We ran PBEsol on Co3InSnS2 (space group #166) and found that its volume is 15.0 Å³ per atom.
When MnCdB4H16 (space group #35) is calculated with PBEsol, the hole mass (harmonic mean over directions) is 1.111 m_e and the largest spin moment on one atom is 4.298 μB.
When Ba2TiSnO6 (space group P4/mmm) (-0.8% biaxial strain in the (100) plane) is calculated with PBEsol (remark: doubtful), the mean electron mass is 0.65 electron masses.
When Cu3Al (space group #59) ((010) in-plane biaxial strain of +0.5%) is calculated with LDA, the density of states within about 0.2 eV of the Fermi level is 0.333 states/eV per atom.
We ran AM05 on Ti2HgN2 (space group P4mm) and found that its energy of formation is -1.11 eV per atom.
We ran PBEsol on Na5LiSe6 (space group #189) (under uniaxial strain of +1.6% in the [001] direction) and found that its density of states within about 0.4 eV of the Fermi level is 0.285 states/eV per atom, its energy relative to the unstrained cell is 0.690 meV/atom and its uniaxial stress, positive in tension is 0.574 GPa.
When a sheet of In3Al2GaSe6 is calculated with HSE06@PBE, the calculated band gap is 2.64 eV.
When In4Cl3Br (space group #123) is calculated with PET-MAD-S 1.6 (machine-learned potential), the energy of formation is -0.90 eV per atom.
We ran PBEsol on SnGeO4 (space group #14) ((001) in-plane biaxial strain of -0.8%) and found that its longest distance from Ge to its first shell of neighbours is 1.964 Å and its strain normal to the (001) plane is 0.619 %.
When Cu4Mn4PAs3 (space group #38) ((001) in-plane biaxial strain of +1%) is calculated with PBEsol (remark: not the ground state), the density of states within about 0.4 eV of the Fermi level is 0.654 states/eV per atom, the spin polarisation near the Fermi level is -12.78 %, the largest spin moment on one atom is 2.875 μB and the energy relative to the unstrained cell is 0.519 meV/atom.
We ran MACE-MPA-0 (machine-learned potential) on MoFeCu2 (space group Pmmm) and found that its shear modulus (Hill average) is 40.24 GPa, its Young's modulus (Hill average) is 112.6 GPa, its highest zone-centre vibration of the computed cell is 244.7 cm⁻¹, its Poisson's ratio (Hill average) is 0.399, its longitudinal speed of sound in a polycrystal is 5.163 km/s and its transverse speed of sound in a polycrystal is 2.120 km/s.
When ZrVSiGe (space group #25) is calculated with MACE-MPA-0 (machine-learned potential) (remark: doubtful: it relaxed to a cell whose proportions differ from the given one's by over 8%), the volume is 16.8 Å³ per atom.
We ran WC on a sheet of In2GaSe3 (-0.5% uniaxial strain along a shortest lattice vector) and found that its hole mass (harmonic mean over directions) is 3.110 m_e.
In the lab, LiAsO3 (R-3) shows a volume of 9.48 Å³/atom (diffraction). When LiAsO3 (lithium metaarsenate) (space group #167) is calculated with PBEsol, the volume is 11.0 Å³ per atom.
We ran SevenNet-l3i5 (machine-learned potential) on Pb3ZrTi2O9 (space group #99) ((001) in-plane biaxial strain of -1.5%) (remark: doubtful: it relaxed to a cell whose proportions differ from the given one's by over 8%) and found that its energy relative to the unstrained cell is 2.377 meV/atom and its mean in-plane stress, positive in tension is -1.822 GPa.
As measured, PbHfO3 (perovskite, Pbam) has a band gap of 3.4 eV (optical measurement). When PbHfO3 (lead hafnate) (space group #160) is calculated with LDA, the calculated smallest direct gap is 2.974 eV.
We ran PW91 on Zn3S2Se (space group P3m1) and found that its volume is 21.6 Å³ per atom.
When unstrained PbS (Fm-3m) is measured, the shear modulus is 27.9 GPa (isotropic average of measured elastic constants), the C44 is 25 GPa (single crystal) and the Poisson's ratio is 0.27 (295 K, Voigt-Reuss-Hill average of measured elastic constants). When unstrained PbS (cubic, Fm-3m) is measured, the C12 is 29.8 GPa. When unstrained PbS (rock salt, Fm-3m) is measured, the Young's modulus is 70.2 GPa (ultrasonic sound velocity) and the C11 is 127 GPa (300 K). We ran PBEsol on PbS (lead sulfide) (space group #225) (lattice fixed to that of PbSe) and found that its shear modulus (Hill average) is 27.23 GPa, its Young's modulus (Hill average) is 66.00 GPa, its elastic constant C11 is 91.57 GPa, its elastic constant C12 is 11.46 GPa, its elastic constant C44 is 20.94 GPa and its Poisson's ratio (Hill average) is 0.212.
As measured, Ta2O5 (α (tetragonal)) has a density of 8.37 g/cm³ (296 K). We ran PBE on Ta2O5 (space group I4/mmm) and found that its density is 5.448 g/cm³, its mean distance to the nearest neighbour is 1.921 Å, its lattice constant a is 5.291 Å, its lattice constant c is 9.621 Å and its shortest distance from Ta to another atom is 1.900 Å.
Measurements on HFeO2 (Cmcm) find a volume of 9.26 Å³/atom (diffraction). When HFeO2 (space group Cmcm) (started as Cmcm) is calculated with PBE, the volume is 8.8 Å³ per atom.
We ran PBEsol on InGaTe2 (space group #23) ((001) in-plane biaxial strain of +1.2%) and found that its volume is 28.6 Å³ per atom.
We ran PET-OMat-S+D3(BJ) (machine-learned potential) on LuAgSeTe (space group #160) and found that its elastic constant C44 is 11.36 GPa.
When CsBa2AsBr2 (space group #187) ((0001) in-plane biaxial strain of +1.5%) is calculated with r²SCAN, the lowest optical phonon at the zone centre (negative if imaginary) is 31.45 cm⁻¹ and the mean electronic relative permittivity is 4.333.
When Mg5Zn2O7 (space group R-3m) is calculated with rigid-ion Morse (force field), the bulk modulus is 174 GPa.